Formula, Space group, Theory, Remark, Compression modulus [GPa], experiment
Sb2SSeI2, #31, PET-MAD-S 1.6+D3(BJ) (machine-learned potential), -, 21, -
RbLiNb2O6, #146, MACE-MPA-0+D3(BJ) (machine-learned potential), -, 38, -
BeTeO4, #82, MACE-MPA-0 (machine-learned potential), -, 27, -
CuTaO3, #167, DFT-PBE, -, 216, -
VMo2N3, #155, SevenNet-l3i5 (machine-learned potential), -, 321, -
AlB2-type HfB2, #191, DFT-PBEsol, -, 266, "bulk modulus = 282 GPa (powder, radial X-ray diffraction under pressure)"
HfSiO4, #216, SevenNet-l3i5 (machine-learned potential), -, 107, -
GaSb, -, DFT-PBEsol, -, 50, bulk modulus = 57 GPa
AlN, F-43m, DFT (LDA), -, 211, AlN (P63mc): bulk modulus = 205 GPa
TiVMoN3, #156, PET-OMat-S (machine-learned potential), -, 288, -
ordered ZnSe0.5Te0.5, #160, PET-OMat-S (machine-learned potential), -, 48, -
ordered W0.25Mo0.75S2, #25, GFN1-xTB (tight binding), doubtful: it relaxed to a cell whose proportions differ from the given one's by over 8%, 56, -
ordered PdGe0.25Si0.75, #146, SevenNet-0 (machine-learned potential), -, 111, -
YAlN2, P-6m2, MACE-MPA-0 (machine-learned potential), -, 131, -
HfCo2GeSi4, #6, SevenNet-0 (machine-learned potential), -, 123, -
Zn2HgSTe2, P3m1, PET-MAD-S 1.6 (machine-learned potential), -, 49, -
Ga5AlP4As2, #8, GFN1-xTB (tight binding), -, 66, -
HfNbTi2O8, #65, CHGNet 0.3.0 (machine-learned potential), -, 181, -
InAs, #194, revPBE, -, 55, "InAs (phase not stated): bulk modulus = 57.9 GPa (293 K, from single-crystal elastic constants)"
Hg4S3Te, Cm, Stillinger-Weber (force field), -, 60, -
antifluorite Mg2Ge, Fm-3m, DFT-PBEsol, -, 53, bulk modulus = 54.6 GPa (Voigt average from measured stiffnesses)
YB6, #221, DFT-PBE, -, 173, "bulk modulus = 165.9 GPa (cubic CaB6-type, 300 K, synchrotron X-ray diffraction in diamond anvil cell)"
Ga4PAsSb2, #82, MACE-MPA-0 (machine-learned potential), -, 56, -
Mn2Co4SiSb, #166, PET-OMat-S (machine-learned potential), -, 178, -
MgSnBi2, #160, PET-OMat-S (machine-learned potential), -, 30, -
Li6BiSbO8, P2, MACE-MPA-0 (machine-learned potential), -, 84, -
SiSn, Fm-3m, r2SCAN+D3(BJ)-ATM, -, 76, -
YGaAl2N4, #111, SevenNet-l3i5 (machine-learned potential), -, 152, -
Zn7S5Se2, #160, Stillinger-Weber (force field), -, 83, -
zinc-blende Si0.5Ge0.5, #216, GFN1-xTB (tight binding), -, 76, -
KSn2, #227, DFT-PBE, -, 26, -
TaMoSe4, #187, PBE+D3(BJ), -, 53, -